formula; space group; case; functional; V/N [A^3/atom]; experiment
Cd2P3I; C2/c; -; DFT-r2SCAN; 24.2; Cd2P3I (Cc): volume 23.74 Å³/atom (diffraction)
Y2PBr2; P-3m1; -; r2SCAN+rVV10; 27.0; -
HfSCl; Pmmn; spin-paired calculation; r2SCAN+rVV10; 21.6; -
HfMo5Si4; Amm2; -; DFT-PBE; 15.0; -
LaCO; C2/m; -; DFT-r2SCAN; 17.3; -
GdPd2Pb; Fm-3m; -; DFT-PBE; 20.9; -
Sm3Rh; Pnma; -; DFT-PBE; 28.6; -
LaHSe; P6_3/mmc; -; DFT-r2SCAN; 19.8; -
Heusler ScPd2Al; -; -; DFT-r2SCAN; 15.9; -
Ba2PdWO6; Fm-3m; -; DFT-r2SCAN; 14.1; -
RbNaIn2Te4; I422; -; DFT-r2SCAN; 34.9; -
UTa4C2N3; P63mc; -; DFT-r2SCAN; 11.5; -
antiperovskite Mn3CuN; Pm-3m; -; DFT-r2SCAN; 12.2; -
Ti2Cl; P-3m1; -; rev-vdW-DF2; 18.0; -
K4CuO4; P-42_1c; -; DFT-r2SCAN; 18.0; -
GdCdAlTiO6; Pc; -; r2SCAN+U; 10.7; -
CsInBr3; Fm-3m; -; HSEsol; 36.8; -
Cu9O8; P2/m; -; DFT-r2SCAN; 12.3; -
B9C2N9; P3m1; -; DFT-r2SCAN; 5.9; -
ZnSeO3·H2O; Ama2; -; r2SCAN+D4; 11.0; -
ReP4; Pbca; -; DFT-r2SCAN; 15.8; -
Dion–Jacobson layered perovskite CsLaTa2O7; -; -; DFT-HSE06; 15.8; -
FeIr3; P63/mmc; -; DFT-r2SCAN; 13.8; -
Ti3N4; P2/c; -; DFT-r2SCAN; 10.6; -
Ti2Nb3Al15; Immm; -; DFT-r2SCAN; 15.7; -
BeSiN2; Cm; -; DFT-HSE06; 8.3; BeSiN2 (Pna21): volume 8.36 Å³/atom (diffraction)
ZnFe3O2(PO4)2; P2_1/m; -; r2SCAN+U; 11.1; -
TiTaRe; I4mm; -; DFT-r2SCAN; 16.2; -
NaMnCl4; P2_1/c; -; r2SCAN+U; 24.1; -
Nd3Pd3Bi4; R3; -; DFT-r2SCAN; 27.4; -
NaVCl3; R-3; -; r2SCAN+U; 22.7; -
NiMn(CN)4; Immm; -; DFT-r2SCAN; 15.6; -